PET-OMAD-S (machine-learned potential) predicts that hexagonal B₂Nb has a shear modulus (Hill average) of 184.2 GPa, a Young's modulus (Hill average) of 444.5 GPa, an elastic constant C11 of 523.3 GPa, an elastic constant C12 of 99.27 GPa, an elastic constant C13 of 175.3 GPa and an elastic constant C33 of 344.8 GPa. When it is measured, the Young's modulus is 630 GPa.
PBEsol gives B2 GaRu (+1% biaxial strain in the (110) plane) a lowest optical phonon at the zone centre (negative if imaginary) of 204.8 cm⁻¹, an electron-phonon coupling constant λ of 0.618 and an electrons' mean free path at 300 K of 5.128 nm.
PBEsol predicts that B₂CLaRh₂ (I4/mmm) has a formation energy of -0.61 eV/atom.
LDA predicts that Cu3Au-type Ir₃Ta has a volume of 14.3 Å³/atom. As measured, it has a volume of 14.70 Å³/atom (diffraction).
PET-MAD-S 1.6 (machine-learned potential) gives B₂PSb (P4̄m2) a mean lattice thermal conductivity at 300 K of 186.7 W/(m K), a lattice thermal conductivity across the c axis at 300 K of 205.3 W/(m K), a lattice thermal conductivity along the c axis at 300 K of 149.7 W/(m K) and a mean lattice thermal conductivity at 300 K with a single isotope of each element of 245.0 W/(m K).
non-SCC DFTB (tight binding) predicts that c-BN (+2% biaxial strain in the (111) plane) has a volume of 6.6 Å³/atom. When unstrained BN (F-43m) is measured, the volume is 5.91 Å³/atom (diffraction).
PBEsol gives ordered CuI₀.₂₅Cl₀.₇₅ (P4̄3m) a birefringence (extraordinary less ordinary index) of 0.000.
WC predicts that rock salt BrNa (-2% uniaxial strain along [001]) has an energy relative to the unstrained cell of 1.518 meV/atom and a uniaxial stress, positive in tension of -0.932 GPa.
GW (G0W0 from PBE) predicts that half-Heusler TiCoSb (F-43m) (at 4 GPa) has a theoretical smallest direct gap of 1.969 eV.
HSE06@PBE predicts that cooperite (PtS) (+3% uniaxial strain along [001]) has a theoretical band gap of 1.34 eV. Measurements on PtS (tetragonal, B17, P42/mmc) find a band gap of 0.64 eV (polycrystal, thermal gap, p-type).
PET-OMAD-S (machine-learned potential) predicts that Ru2Pt (P-3m1) has an elastic constant C44 of 125.5 GPa, a Poisson's ratio (Hill average) of 0.276, a longitudinal speed of sound in a polycrystal of 5.642 km/s, a transverse speed of sound in a polycrystal of 3.137 km/s and an elastic Debye temperature of 432.5 K.
MACE-MPA-0 (machine-learned potential) predicts that Ru₂TaTi (P4/mmm) has a lowest optical phonon at the zone centre (negative if imaginary) of 99.41 cm⁻¹.
PBEsol gives AsB₂Sb (P4̄m2) a lowest optical phonon at the zone centre (negative if imaginary) of 153.4 cm⁻¹, a mean lattice thermal conductivity at 300 K of 291.4 W/(m K), a lattice thermal conductivity across the c axis at 300 K of 337.1 W/(m K), a lattice thermal conductivity along the c axis at 300 K of 200.1 W/(m K) and a mean lattice thermal conductivity at 300 K with a single isotope of each element of 381.1 W/(m K).
HSE06@PBE gives BeHgS₂ (R3m) (+2.4% uniaxial strain along [0001]) a theoretical smallest direct gap of 1.617 eV.
PET-MAD-S 1.6 (machine-learned potential) predicts that MgHgSe2 (P-4m2) (on the lattice of MgCdSe2) has an elastic constant C44 of 22.57 GPa, a Poisson's ratio (Hill average) of 0.363, a longitudinal speed of sound in a polycrystal of 3.489 km/s, a transverse speed of sound in a polycrystal of 1.616 km/s and an elastic Debye temperature of 179.5 K.
PET-OMat-S (machine-learned potential) predicts that BTa₂ (P3̄m1) has an elastic constant C44 of 80.84 GPa, a Poisson's ratio (Hill average) of 0.307, a longitudinal speed of sound in a polycrystal of 4.826 km/s, a transverse speed of sound in a polycrystal of 2.547 km/s and an elastic Debye temperature of 347.1 K. Experimentally, BTa2 (I4/mcm) has a Debye temperature of 328 K (calorimetric, traces of γ-TaB, low-temperature specific heat).
PBE predicts that rock-salt SrSe (Fm-3m) has a theoretical smallest direct gap of 2.728 eV. Experimentally, SrSe (Fm-3m) has a smallest direct gap of 4.47 eV (NaCl structure, 2 K, at X).
PBEsol gives YAl2 (Fd-3m) (remark: without LO-TO splitting) a highest zone-center phonon of 398 cm-1.
PBEsol gives 2H-CSi (P6₃mc) (at 6 GPa) a bulk modulus of 246 GPa. Measurements on CSi (cubic, F-43m) at ambient pressure find a bulk modulus of 210 GPa (polycrystal, 293 K).
PBEsol gives delafossite AgInO₂ (+1.2% biaxial strain in the (0001) plane) (remark: doubtful: the gap is so narrow that the bands may be inverted) an electron effective mass of 0.30 m_e.
GW (G0W0 from PBEsol) gives BGaP₂ (R3m) (+3% biaxial strain in the (0001) plane) a theoretical smallest direct gap of 1.680 eV.
PBEsol gives zinc blende InP (+0.75% biaxial strain in the (111) plane) a longitudinal speed of sound in a polycrystal of 4.742 km/s, a transverse speed of sound in a polycrystal of 2.605 km/s and an elastic Debye temperature of 293.0 K. In the lab, unstrained InP (F-43m) shows a longitudinal speed of sound of 5.13 km/s. In the lab, unstrained InP (zincblende, F-43m) shows a transverse speed of sound of 3.103 km/s (300 K, one of two shear modes) and a Debye temperature of 424 K (200 K, calorimetric).
SevenNet-l3i5 (machine-learned potential) predicts that Ni₂Ti₃ (P3̄m1) has a volume of 15.6 Å³/atom.
PBEsol gives LaSe (Fm3̄m) (on the lattice of LaS) an electron-phonon coupling constant λ of 0.356 and an electrons' mean free path at 300 K of 8.977 nm. In experiments on unstrained LaSe (Fm-3m), the electron–phonon coupling constant is 0.42 (by McMillan's formula, quoted in Table S2 with specific-heat data).
PBEsol gives CdTi₂ (I4/mmm) a resistivity from phonons at 300 K (in the basal plane) of 35.36 μΩ cm, a resistivity from phonons at 300 K (along c) of 37.23 μΩ cm, an electron-phonon coupling constant λ of 0.411 and an electrons' mean free path at 300 K of 6.724 nm.
PBEsol gives CHfNZr (P3m1) a lattice constant a of 3.189 Å, a lattice constant c of 5.481 Å, a density of 10.17 g/cm³ and a mean distance to the nearest neighbour of 2.285 Å.
r2SCAN predicts that ordered HgTe₀.₂₅S₀.₇₅ (P4̄3m) (remark: doubtful: it includes the strain energy of another functional's geometry) has an energy of mixing from HgTe and HgS in the F-43m structure of 23.19 meV/atom.
PBEsol predicts that spinel Ga₂MgO₄ (Fd3̄m) has an electron effective mass of 0.28 m_e.
PBE0@PBE gives wurtzite BP (+2.4% biaxial strain in the (11-20) plane) a theoretical smallest direct gap of 3.940 eV. Experimentally, BP (F-43m) has a smallest direct gap of 4.25 eV (film, photo- and electroreflectance).
PBEsol gives GaN₂Y (P3m1) an elastic constant C33 of 179.3 GPa, an elastic constant C44 of 30.00 GPa, a Poisson's ratio (Hill average) of 0.369, a longitudinal speed of sound in a polycrystal of 5.813 km/s, a transverse speed of sound in a polycrystal of 2.651 km/s and an elastic Debye temperature of 363.8 K.
PBE+D3(BJ) gives AlAsInP (P3m1) (+1.5% biaxial strain in the (0001) plane) a volume of 24.8 Å³/atom.
GW (G0W0 from PBE) predicts that 1T-S₂Sn has a theoretical smallest direct gap of 2.461 eV. In the lab, S2Sn (P-3m1) shows a smallest direct gap of 2.88 eV (CdI2 type (C6), direct transition, optical absorption).